First-principles data

AlO (space group Imm2) by PBE0 -> calculated band-gap energy 3.85 eV
In2NZn (space group Cmcm), +3% axial strain along [100] at fixed cross-section by DFT-LDA -> DOS within ~0.2 eV of E_F 0.239 states/eV per atom
CoLiSnTi (space group F-43m) by r2SCAN meta-GGA -> hole effective mass (harmonic mean over directions) 1.253 m₀, Voigt–Reuss–Hill shear modulus 77.26 GPa, modulus of elasticity (Hill average) 194.7 GPa, elastic stiffness coefficient c11 224.5 GPa, elastic stiffness coefficient c12 90.30 GPa
Nb3O8Ti (space group P-3m1) by DFT-LDA -> net magnetization 0.00 μB per atom
chalcopyrite magnesium silicon arsenide, ε_biax = -4.5% in the (100) plane by SCAN -> calculated band-gap energy 1.17 eV; vs observed: unstrained MgSiAs2 (I-42d): optical gap = 1.83 eV (at an unstated temperature)
ordered W0.5Mo0.5Ni (space group P4/mmm), at the lattice parameters of WMoRu2 by HSE06 hybrid DFT -> DOS within ~0.2 eV of E_F 0.619 states/eV per atom, Fermi velocity averaged over the Fermi surface 5.638 10⁵ m/s
BaFeO6Sc2 (space group R-3) by rSCAN -> calculated band-gap energy 0.61 eV
Mn2Zr2CSn2 (space group I4/mmm), on the lattice of Mn2Zr2CGe2 by HSEsol (remark: doubtful: the run may have ended in a false, metastable or unconverged electronic or spin state) -> net magnetization 0.57 μB per atom
HfLi8Mn3 (space group P3m1) by MACE-MPA-0 (machine-learned potential) (remark: not the ground state) -> formation energy from the elements 0.36 eV per atom
Ga2Al2NSb3 (space group Cm) by SCAN+rVV10 (remark: doubtful: it includes the strain energy of another functional's geometry) -> formation energy from the elements -0.14 eV per atom
Li7Ni2 (space group P-31m) by DFT (PBEsol) -> DOS within ~0.2 eV of E_F 0.616 states/eV per atom
OSmSn (space group P4/nmm) by PBEsol+SOC -> net magnetization 1.75 μB per atom
BFeY (space group P4/nmm), at 4 gigapascals by rMS-RPBEl -> DOS within ~0.2 eV of E_F 0.630 states/eV per atom, DOS spin polarization near E_F -24.08 %, largest on-site spin moment 1.581 μ_B
Cr2N5Nb2W (space group Imm2) by HSE06 hybrid DFT -> calculated band-gap energy 0.00 eV
C14H12CoN2O10 (space group P-1), at 4 gigapascals by LC-ωPBE -> calculated band-gap energy 7.63 eV
Cr2NiO6Sn (space group R3), ε_biax = -1.5% in the (11-20) plane by r2SCAN meta-GGA -> lattice parameter a 5.073 Å, lattice constant c 13.55 Å, calculated density 6.142 g/cm³, average nearest-neighbor distance ⟨d_NN⟩ 1.973 Å, min. Sn–1NN distance 2.014 Å, longest Sn bond length in the first coordination shell 2.140 Å
FePt2Ni (space group P4/mmm), +6.75% shear strain between [110] and [001] by PBEsol+DMFT -> max. long-lived d moment (PM state) 2.817 μ_B, maximum equal-time d-shell moment 2.980 μ_B
zinc germanium dinitride (space group R3m) by PET-MAD-S 1.6 (machine-learned potential) -> lowest zone-center optical phonon frequency (negative if imaginary) 132.7 cm⁻¹
SnGe12Pb3 (space group Pm) by r2SCAN meta-GGA -> mean distance between the lead site and the 4 closest atoms 2.706 Å
AuY (space group Cmcm) by optB88-vdW -> formation energy from the elements -0.99 eV per atom
IrRuSc4 (space group I422), at 4 gigapascals by HSE06 hybrid DFT -> DOS within ~0.2 eV of E_F 0.648 states/eV per atom, Voigt–Reuss–Hill shear modulus 33.25 GPa, modulus of elasticity (Hill average) 91.47 GPa, elastic stiffness coefficient c11 190.2 GPa, elastic stiffness coefficient c12 116.8 GPa, elastic stiffness coefficient c13 61.86 GPa
Be3Mn4S6Se (space group R3m) by PET-OMat-S (machine-learned potential) -> elastic stiffness coefficient c44 17.72 GPa, Poisson's ratio (Hill) 0.305, polycrystalline P-wave velocity 5.165 km s⁻¹, polycrystalline transverse sound velocity 2.736 km s⁻¹, θ_D from the mean sound velocity 340.7 K
AlAgF6 (space group R-3) by r2SCAN meta-GGA -> lattice parameter a 4.899 Å, lattice constant c 13.53 Å, calculated density 4.406 g/cm³, average nearest-neighbor distance ⟨d_NN⟩ 1.842 Å
PtS8Sn2Zr (space group P3m1), ε_[1-100] = +3%, uniaxial by r2SCAN+rVV10 -> hole effective mass (harmonic mean over directions) 3.013 m₀, energy difference ΔE with respect to the unstrained lattice 8.149 meV/atom, applied uniaxial stress (σ > 0 for tension) 4.016 GPa